Formula; Space group; System; Functional; Remark; Result; expt.
Mg-Pb compound MgPb; C2/m, monoclinic; -; EAM (force field); -; cell volume per atom 26 Å³ per atom; -
hexagonal InGaO3; P63/mmc; (10-10) surface, 5.8 Å film; DFT (PBEsol); -; ionization potential (IP) 6.4 eV; -
anatase titanium dioxide; -; (110)-oriented surface, film thickness 4.0 Å; r²SCAN+rVV10; -; computed minimum direct band gap 2.283 eV; bulk TiO2 (anatase, I41/amd): smallest direct gap 3.5 eV
HfZr2Se6; -; As substituting for Se in a sheet, 1 in 24; RPBE; -; WF 5.4 eV; -
SrCdZnAs2; P3m1; (11-20) surface, 8.6 Å film; DFT (PBEsol); -; ionization potential (IP) 4.0 eV; -
PdNb2Se6; -; sheet; DFT (PBE); -; WF 5.2 eV; -
Sc2Ni2Sn; P4/mbm; -; DFT (PBE); -; density of electronic states g(E) within roughly 0.2 eV on either side of the Fermi level 0.669 states/eV per atom; -
Ga3AlN2As2; Cmm2, orthorhombic; neutral point defect As_Ga (site 1 of 2), 32-atom supercell, elemental reference states; RPBE; doubtful: it includes the strain energy of another functional's geometry; formation energy E_f 1.5 eV; -
GaAlWO6 (gallium aluminum tungsten oxide); P-42_1m, tetragonal; -; DFT (PBEsol); doubtful: it includes the strain energy of another functional's geometry; ΔHf -2.4 eV/atom; -
indium monotelluride (InTe); I4/mcm, tetragonal; (101)-oriented surface, film thickness 8.1 Å; DFT (PBEsol); -; "avg. NN distance rNN 2.870 Å; film thickness (nucleus to nucleus) 6.213 Å; shortest interatomic distance 2.662 Å"; -
wurtzite zinc sulfide; -; (10-10)-oriented surface, film thickness 9.8 Å; PBE+D3; -; ionization potential (IP) 5.9 eV; ZnS (phase not stated): ionisation energy 7.5 eV
fcc aluminum; -; (110)-oriented surface, film thickness 17.0 Å; rSCAN; -; WF 4.1 eV; work function 4.28 eV (fcc, (110) face)